When GaIn2LaSc2 (space group I4/mmm) is calculated with PBEsol, the volume is 22.9 Å3/atom.
We ran SevenNet-0 (machine-learned potential) on fluorite-type AuIn2 and found that its volume is 24.9 Å3/atom. When it is measured, the volume is 22.91 Å³/atom (diffraction).
We ran PET-MAD-S 1.6 (machine-learned potential) on Au2InSn2Sb (space group P-4m2) and found that its volume is 25.4 Å3/atom.
When AgVF6 (space group C2/m) is calculated with PBEsol, the volume is 15.9 Å3/atom.